First-principles data

CHGNet 0.3.0 (machine-learned potential) predicts that Hf2PdCoSi4 (Pm) (at 3 GPa) has a volume of 15.2 Å³/atom.
DFT (PBEsol) predicts that W2Nb2GeSi7 (Pm) has a density of states within about 0.4 eV of the Fermi level of 0.265 states/eV per atom.
DFT (PBE) predicts that In2GaPAs2 (Imm2) has a shear modulus (Hill average) of 30.43 GPa, a Young's modulus (Hill average) of 77.14 GPa, a Poisson's ratio (Hill average) of 0.267, a Vickers hardness (empirical estimate) of 4.595 GPa, a longitudinal speed of sound in a polycrystal of 4.375 km/s and a transverse speed of sound in a polycrystal of 2.465 km/s.
GFN1-xTB (tight binding) predicts that BN (boron nitride) (Fmm2) (-1.5% biaxial strain in the (010) plane) has a volume of 9.0 Å³/atom. In experiments on unstrained BN (F-43m), the volume is 5.91 Å³/atom (diffraction).